{"compound": "C15H15N3O2", "space_group": "P-1", "method": "rVV10", "lattice constant a [angstrom]": 8.144, "b [angstrom]": 8.332, "lattice constant c [angstrom]": 11.07, "density [g/cc]": 1.411, "mean nearest-neighbor separation [angstrom]": 1.149, "minimum first-shell coordination distance d_min of H [angstrom]": 1.032, "observed": "a = 8.252, b = 8.511, c = 11.23 Å (single crystal, 120 K, single-crystal X-ray diffraction, on the paper's own axes)"}
{"compound": "Sn2Ge3Se5", "space_group": "Immm, no. 71", "system": "+3% (001) biaxial strain", "method": "r2SCAN", "lattice constant a [angstrom]": 4.195, "b [angstrom]": 5.971, "lattice constant c [angstrom]": 20.16, "density [g/cc]": 5.592, "mean nearest-neighbor separation [angstrom]": 2.871, "minimum first-shell coordination distance d_min of Ge [angstrom]": 2.840}
{"compound": "NbMoAl6", "space_group": "P4/mmm, no. 123", "method": "r2SCAN", "lattice constant a [angstrom]": 3.809, "lattice constant c [angstrom]": 8.443, "density [g/cc]": 4.754, "mean nearest-neighbor separation [angstrom]": 2.694, "minimum first-shell coordination distance d_min of Mo [angstrom]": 2.694, "maximum first-shell Mo–neighbour separation r_max [angstrom]": 2.822}
{"compound": "Li8SnGeO8", "space_group": "Amm2, no. 38", "method": "HSE06", "lattice constant a [angstrom]": 6.193, "b [angstrom]": 7.952, "lattice constant c [angstrom]": 7.314, "density [g/cc]": 3.457, "mean nearest-neighbor separation [angstrom]": 1.883}
{"compound": "SrCoInF7", "space_group": "C2/c, no. 15", "method": "PBE+U", "lattice constant a [angstrom]": 9.563, "b [angstrom]": 9.527, "lattice constant c [angstrom]": 7.705, "lattice angle β of the conventional cell [degrees]": 128.0}
{"compound": "Li4In2Al2Se3S5", "space_group": "P1, no. 1", "system": "-0.5% (100) biaxial strain", "method": "PBEsol", "lattice constant a [angstrom]": 6.764, "b [angstrom]": 6.731, "lattice constant c [angstrom]": 8.058, "density [g/cc]": 3.343, "mean nearest-neighbor separation [angstrom]": 2.350, "minimum first-shell coordination distance d_min of Al [angstrom]": 2.259}
{"compound": "GaBN2", "space_group": "P3m1, no. 156", "system": "-1% (0001) biaxial strain", "method": "PBEsol", "lattice constant a [angstrom]": 2.845, "lattice constant c [angstrom]": 4.799, "density [g/cc]": 5.359, "mean nearest-neighbor separation [angstrom]": 1.645, "minimum first-shell coordination distance d_min of N [angstrom]": 1.505, "maximum first-shell N–neighbour separation r_max [angstrom]": 1.924}
{"compound": "Fe3Co", "space_group": "Immm, no. 71", "system": "+4.5% (010) biaxial strain", "method": "r2SCAN", "lattice constant a [angstrom]": 2.960, "b [angstrom]": 3.888, "lattice constant c [angstrom]": 8.451, "density [g/cc]": 7.735, "mean nearest-neighbor separation [angstrom]": 2.444, "minimum first-shell coordination distance d_min of Fe [angstrom]": 2.443}